{"compound": "barium silver gold arsenide Ba₂AgAuAs₂", "space_group": "P6̄m2", "method": "vdW-DF-C09", "formation energy per atom [eV/atom]": -0.93}
{"compound": "calcium disulfide", "space_group": "Immm", "method": "N12", "formation energy per atom [eV/atom]": -1.15}
{"compound": "Sn4S2SeTe", "space_group": "Cm", "method": "MS0", "remark": "doubtful: it includes the strain energy of another functional's geometry", "formation energy per atom [eV/atom]": -0.28}
{"compound": "InGa₃PSb₃", "space_group": "Pmm2", "method": "PET-MAD-S 1.6 (machine-learned potential)", "formation energy per atom [eV/atom]": -0.26}
{"compound": "Pb3SeTe2", "space_group": "Immm", "method": "rSCAN", "remark": "doubtful: it includes the strain energy of another functional's geometry", "formation energy per atom [eV/atom]": -0.54}
{"compound": "ordered Ta₀.₅Nb₀.₅Te", "space_group": "P6̄2m", "method": "OFR2", "formation energy per atom [eV/atom]": -0.03}
{"compound": "indium(III) bromide", "space_group": "C2/m", "experimental value": "formation enthalpy = -428.8 kJ/mol (at 298 K)", "method": "SCAN+rVV10", "formation energy per atom [eV/atom]": -1.17}
{"compound": "CoNiGeSi₃", "space_group": "R3m", "method": "DFT (r2SCAN)", "formation energy per atom [eV/atom]": -0.32}
{"compound": "beryllium copper iodide BeCu₂I₄", "space_group": "I4̄2m", "method": "DFT-PBEsol", "formation energy per atom [eV/atom]": -0.49}
{"compound": "intermetallic TiRu₂PtAl₂", "space_group": "Cmmm", "method": "RPA@r2SCAN", "formation energy per atom [eV/atom]": -0.90}
{"compound": "Sr₂TiGeO₆", "space_group": "Fm3̄m", "method": "DFT (r2SCAN)", "formation energy per atom [eV/atom]": -2.98}
{"compound": "strontium beryllium phosphide SrBe₂P₂", "space_group": "P3̄m1", "method": "DFT (r2SCAN)", "formation energy per atom [eV/atom]": -0.79}
{"compound": "cesium magnesium beryllium bromide CsMgBeBr₅", "space_group": "P1", "method": "DFT-PBEsol", "formation energy per atom [eV/atom]": -1.52}
{"compound": "titanium zinc silicide Ti₆ZnSi", "space_group": "Pm3̄", "method": "DFT (r2SCAN)", "formation energy per atom [eV/atom]": -0.30}
{"compound": "beryllium mercury sulfide BeHgS₂", "space_group": "P4̄m2", "method": "DFT (r2SCAN)", "formation energy per atom [eV/atom]": -0.63}
{"compound": "stannite Cu2HgSiTe4", "space_group": "I-42m", "method": "DFT (r2SCAN)", "formation energy per atom [eV/atom]": -0.15}